YInN2 in Pmmm was studied in SevenNet-l3i5 (machine-learned potential), where its formation energy equals -0.74 eV per atom.
Within r²SCAN, the Pd4Cu3Ga2(10-10) surface in P-3m1 (7.2 Å slab) is found to have a work function of 4.53 eV.
the Ti3PdNi2(110) surface in P4/mmm (7.9 Å slab) was studied in r²SCAN, where its calculated band gap equals 0.00 eV.
rocksalt CrN was studied in LDA (VWN) (remark: not the ground state), where its density of states within about 0.2 eV of the Fermi level equals 1.040 states/eV per atom, its mean Fermi velocity equals 2.844 10⁵ m/s, its spin polarisation near the Fermi level equals 35.17 % and its largest spin moment on one atom equals 1.371 μB. In experiments on CrN (Fm-3m), the ordered moment is 2.4 μB (for Cr, in the orthorhombic phase below the Néel point, by neutron diffraction).
Within HSE, the point defect Cd(Mg) (next to 9 Mg and 3 Zr) in Mg3Zr2 in R-3m (16.7% Cd doping) is found to have a density of states within about 0.4 eV of the Fermi level of 0.493 states/eV per atom.
Within MACE-MPA-0 (machine-learned potential), the neutral point defect v(Cl) (site 2 of 3) in RbCuCl3 in C2/c (40 atoms per supercell, pure elements as reference) is found to have a formation energy of 0.82 eV.
Within r2SCAN+SOC, the neutral point defect Ga(i) in Y3TiGa12 in P4/mmm (32 atoms per supercell, pure elements as reference) is found to have a formation energy of 0.46 eV.
Within r2SCAN+SOC, the point defect Pb(Ir) in TaIrSi in Pnma (1 of 8 replaced) is found to have a density of states within about 0.4 eV of the Fermi level of 0.403 states/eV per atom.